First-principles data

| Compound | Symmetry | Case | Method | Remark | Result | measured |
|---|---|---|---|---|---|---|
| Pt | Fm-3m | neutral H interstitial, 27-atom cell, from the pure elements | DFT-r2SCAN | - | E$_{form}$ 0.72 eV | - |
| Ti2PtNiSi2 | P21/m | - | DFT-PBE | - | N(E) within ~0.4 eV of E$_F$ 0.507 states/eV per atom | - |
| CrB-type calcium monosilicide | Cmcm, #63 | Ga$_{Si}$, 1/16 substitution | DFT-PBEsol | - | substitutional energy 0.12 eV | - |
| ordered ZnS$_{0.2}$Se$_{0.4}$Te$_{0.4}$(11-20) | R3m, #160 | 8.1 Å thick film | AM05 | - | calculated minimum direct energy gap 2.201 eV | - |
| RuFe$_2$Ni(110) | P4/mmm, #123 | 6.3 Å thick film | DFT-r2SCAN | - | vacuum work function 4.78 eV | - |
| ordered Ga$_{0.5}$Al$_{0.5}$P$_{0.5}$As$_{0.5}$ | P3m1, #156 | - | DFT-r2SCAN | - | a-axis length 3.924 Å; c 6.468 Å | - |
| RuCuAl$_2$(110) | Cmme, #67 | 8.6 Å thick film | DFT-PBEsol | - | specific surface energy 1.85 J m⁻² | - |
| Li$_5$Al$_4$(10-10) | P-3m1, #164 | 3.8 Å thick film | PBE+D3(BJ) | - | vacuum work function 2.46 eV | - |
| YScTa$_2$O$_8$ | P2, #3 | - | DFT-PBE | doubtful | effective mass of electrons 2.06 m_0 | - |
| aluminum nitride(001) | Fm-3m, #225 | 6.1 Å thick film | DFT-PBE | - | E$_{vac}$ − E$_{CBM}$ 1.75 eV | AlN (phase not stated): electron affinity 1.9 eV (clean surface, approximate) |
| L12 AuCu$_3$ | Pm-3m, #221 | - | DFT-PBEsol | - | formation energy per atom -0.04 eV/atom | formation enthalpy -29 kJ/mol (320 K) |
| W$_2$Mo(110) | Cmme, #67 | 6.4 Å thick film | DFT (LDA) | - | nearest-neighbor distance averaged over all atoms 2.592 Å; slab thickness between the outermost nuclei 4.848 Å; separation of the closest pair of atoms 2.546 Å | - |